1. Mg2CdZnSe4 (Cm), -1.6% biaxial strain in the (001) plane: DFT-r2SCAN unit-cell parameter a 15.23 Å, unit-cell edge length b 4.121 Å, c lattice constant 7.318 Å, crystal density 4.394 g cm⁻³, average nearest-neighbor distance 2.514 Å, shortest center-to-vertex distance in the Zn coordination polyhedron 2.459 Å
2. Bi2O6SnSr (R3), at 4 GPa: r²SCAN+D3(BJ) (remark: without LO-TO splitting) maximum zone-center phonon frequency (no LO-TO splitting) 620 cm⁻¹
3. AgAlSeTe (I212121): DFT (LDA) calculated direct gap Eg,dir 0.921 eV
4. CsI3Li2 (P-4m2), at 4 GPa: AM05 static εr 5.3
5. B2CoIrSr (I-4m2): DFT-PBEsol elastic tensor component C33 140.5 GPa, elastic tensor component C44 43.37 GPa, Poisson's ratio (Voigt–Reuss–Hill average) 0.225, vL (polycrystal) 4.942 km s⁻¹, polycrystalline shear wave velocity 2.943 km s⁻¹, Debye temperature from elastic constants 395.9 K
6. N3TaTi2 (I4/mmm): DFT-PBEsol bulk modulus B0 317 GPa
7. CoCuTiW (Pmmm): DFT-PBEsol polycrystalline shear wave velocity 2.642 km s⁻¹, Debye temperature from elastic constants 376.1 K
8. Ca8SnGeP2 (I4/mmm), at 2 GPa: MS-PBEl density of states within about 0.4 eV of the Fermi energy 0.357 states/eV per atom
9. ordered Cs0.5K0.5SbS0.5Se1.5 (P1): DFT-PBEsol V/N 35.5 Å3/atom
10. Sr2SiO4 (I4/mmm): SevenNet-l3i5 (machine-learned potential) lowest optical phonon frequency at Γ (imaginary shown as negative) 136.2 cm⁻¹
11. Ag2AsGaO4 (P-3m1): MS-B86bl enthalpy of formation -0.73 eV/atom
12. AgCu3 (Cmmm): DFT-r2SCAN density of states within about 0.2 eV of the Fermi energy 0.288 states/eV per atom, average Fermi velocity 10.38 10⁵ m/s, orientationally averaged unscreened plasma frequency 8.820 eV, (ρλ)_avg over directions 7.518 10⁻¹⁶ Ω m²
13. α-V2O5 (Pmmn), +1.5% uniaxial strain along [010]: GW (G0W0@r²SCAN) calculated band gap 3.50 eV; vs measured: unstrained V2O5 (orthorhombic alpha-V2O5, Pmmn): optical gap 2.47 eV (powder, UV-Vis absorption)
14. ordered CaCd0.5Zn0.5Se2 (R3m): DFT-PBEsol electron band mass 0.14 m_0
15. AlBi7Ga6 (R3m): PET-MAD-S 1.6 (machine-learned potential) enthalpy of formation -0.03 eV/atom
16. CY5 (C2/m): DFT-HSE06 density of states within about 0.4 eV of the Fermi energy 0.949 states/eV per atom
17. Ca2GaLi3 (Cm): DFT-HSE06 enthalpy of formation -0.15 eV/atom
18. CrO2Sb2Te3 (I4/mmm): HISS density of states within about 0.2 eV of the Fermi energy 0.375 states/eV per atom, spin polarisation near the Fermi level -4.27 %, largest atomic spin magnetic moment 3.653 μB
19. CMoTi (Pmn2_1): r²SCAN+SOC density of states within about 0.2 eV of the Fermi energy 0.306 states/eV per atom
20. Zr6PdSi2 (P-62m): PET-MAD-S 1.6 (machine-learned potential) enthalpy of formation -0.61 eV/atom
21. In2Se5 (I4/m): DFT-HSE06 calculated direct gap Eg,dir 2.178 eV
22. LiCo2Si (Fm-3m): AM05 V/N 9.8 Å3/atom
23. BaLa2ZnS5 (I4/mcm): DFT-r2SCAN enthalpy of formation -2.20 eV/atom
24. C2HfTa2V (Pm): DFT-r2SCAN V/N 13.7 Å3/atom